First-principles data

(001) tetragonal GeO<sub>2</sub> surface in I4<sub>1</sub>/amd, 4.6 Å thick film / PBEsol / theoretical energy gap: 0.0 eV [experiment: bulk GeO2 (rutile, P42/mnm): band gap = 4.6 eV]
Li5Zn in P-62m / PBE / theoretical energy gap: 0.0 eV
hexagonal KCaCO<sub>3</sub>F in P-6m2 / HSE06@PBE / theoretical energy gap: 6.1 eV
(11-20) rhombohedral ordered LiZnP<sub>0.5</sub>As<sub>0.5</sub> surface in R3m, 8.3 Å thick film / HSE06 / theoretical energy gap: 1.9 eV
orthorhombic Au-Ga compound AuGa in Pnma / RPBE / theoretical energy gap: 0.0 eV [experiment: band gap = 0 eV (a metal, no gap)]
(100) monoclinic scandium indium aluminum nitride Sc<sub>3</sub>In<sub>2</sub>AlN<sub>6</sub> surface in C2/m, 9.5 Å thick film / revPBE / theoretical energy gap: 0.5 eV
(0001) hexagonal Li-Bi compound Li<sub>3</sub>Bi surface in P6<sub>3</sub>/mmc, 4.2 Å thick film / PBE / theoretical energy gap: 1.0 eV [experiment: bulk Li3Bi (Fm-3m): band gap = 0.7 eV (thermal gap)]
(11-20) hexagonal barium sulfide BaS surface in P6<sub>3</sub>/mmc, 10.9 Å thick film / HSE06@PBE / theoretical energy gap: 2.8 eV [experiment: bulk BaS (NaCl structure, Fm-3m): band gap = 3.81 eV (2 K, indirect, X-Gamma)]
Mg3ZnSi4N8 in P1 / PBE / theoretical energy gap: 3.8 eV
(001) rock-salt TiC surface, 6.5 Å thick film / PBE / theoretical energy gap: 0.0 eV
rhombohedral yttrium aluminum nitride YAl<sub>3</sub>N<sub>4</sub> in R-3m / TPSS / theoretical energy gap: 0.5 eV
(001) monoclinic calcium vanadium nitride Ca<sub>2</sub>VN<sub>3</sub> surface in C2/c, 11.5 Å thick film / PBE / theoretical energy gap: 1.6 eV
Mg3Cd, (10-11) film, about 7 Å thick, with Au for the outermost Cd / revPBE / theoretical energy gap: 0.0 eV
tetragonal Cd<sub>3</sub>F<sub>2</sub>Cl<sub>4</sub> in I4/mmm / LAK / theoretical energy gap: 3.4 eV
(010) monoclinic ordered Hf<sub>0.5</sub>Zr<sub>0.5</sub>S<sub>2</sub> surface in P2<sub>1</sub>/c, 12.5 Å thick film / GLLB-SC / theoretical energy gap: 2.0 eV
CaZn2As2 in P-3m1, (10-11) surface, 9.7 Å film / HSE06@PBE / theoretical energy gap: 1.5 eV